1. brookite O2Ti (010) surface (Pbca), slab thickness = 13.8 Å: DFT-HSE06 electron affinity (EA) 5.02 eV; vs experimental value: O2Ti (rutile, P42/mnm): electron affinity 4 eV (single crystal, derived from Au barrier height, assuming effective mass 9 m0, Au Schottky barrier)
2. gamma-N4Si3: DFT-PBEsol volume per atom 8.3 Å³ per atom; vs experimental value: N4Si3 (P63/m): volume 10.40 Å³/atom (295 K, diffraction)
3. Mg2SnSiN4 (I-4), (100) surface, 11.8 Å film: DFT-PBEsol IP 5.27 eV
4. c-BP (110) surface, slab thickness = 20.9 Å: r2SCAN+rVV10 surface energy σ 2.33 J/m2